Simulation summary

Mg3PAs in Pmm2, no. 25 by r2SCAN -> bulk modulus B0 54 GPa
CdMg4SSe4 in Imm2, no. 44 by PET-MAD-S 1.6 (machine-learned potential) -> formation energy per atom -1.36 eV atom⁻¹
BaPbSn2O6 in P4/mmm, no. 123 by MACE-MPA-0 (machine-learned potential) -> volume per atom 14.3 A^3/atom
sulvanite-type copper niobium sulfide by PBE -> formation energy per atom -0.68 eV atom⁻¹
TaVO5 in Cmcm, no. 63, at 6 GPa by r2SCAN -> volume per atom 14.7 A^3/atom [experiment: TaVO5 (Pnma) at ambient pressure: volume = 16.19 Å³/atom (diffraction)]
GeSiO4 in P321, +2% biaxial strain in the (0001) plane, other dimensions held by r2SCAN (remark: doubtful) -> orientationally averaged effective hole mass (harmonic average) 2.359 mₑ
YSc2In2N5 in Immm, no. 71, +1.6% equibiaxial strain in (001), other strain components zero by PBE (remark: doubtful) -> ε(0) 95.4
hcp gold, biaxially strained by -0.8% in the (11-20) plane by r2SCAN -> density of states N(E) averaged over approximately EF ± 0.2 eV 0.298 states/eV per atom, average band velocity magnitude at EF 13.14 10⁵ m/s